First-principles data

According to r2SCAN+D3(BJ)-ATM, MgZn3Se4 (space group P3m1) has a cell volume per atom of 23.3 Å³/atom. At the DFT-r2SCAN level, NbTaC2 (space group P4/mmm, #123) (cell parameters taken from HfTaC2) shows a density of states within about 0.2 eV of the Fermi energy of 0.341 states/eV per atom and an average electron speed at the Fermi level of 8.597 10⁵ m/s. At the DFT-HSE06 level, HfSnS3Se (space group P3m1, #156) (under uniaxial strain of +2.4% in the [1-100] direction, other dimensions fixed) shows a theoretical band gap E_g of 1.23 eV. At the MACE-MPA-0+D3(BJ) (machine-learned potential) level, KNaH2Se2 (space group Pm, #6) (remark: doubtful: it relaxed to a cell whose proportions differ from the given one's by over 8%; without LO-TO splitting) shows a highest optical phonon frequency at Γ of 2371 1/cm. According to DFT (LDA), 1T-chromium diselenide ((0001) in-plane biaxial strain of -0.75%) has a cell volume per atom of 18.5 Å³/atom. According to MACE-MPA-0 (machine-learned potential), B3Al2As5 (space group C2, #5) has a Hill shear modulus of 41.49 GPa, a Young's modulus E in the Hill approximation of 106.8 GPa, an isotropic Poisson ratio (VRH) of 0.286, a Vickers hardness (empirical model) of 6.265 GPa, a longitudinal wave speed c_L in a polycrystal of 5.603 km s⁻¹ and a transverse sound velocity v_t of the polycrystalline aggregate of 3.065 km s⁻¹. At the GW (G₀W₀@PBE) level, CaSnF6 (space group R-3, #148) shows a theoretical lowest direct band-gap energy E_dir of 9.590 eV. At the DFT-HSE06 level, rhombohedral BaTiO3 (space group R3m) shows a theoretical band gap E_g of 3.79 eV. When BaTiO3 (P4mm) is measured, the band gap is 3.2 eV.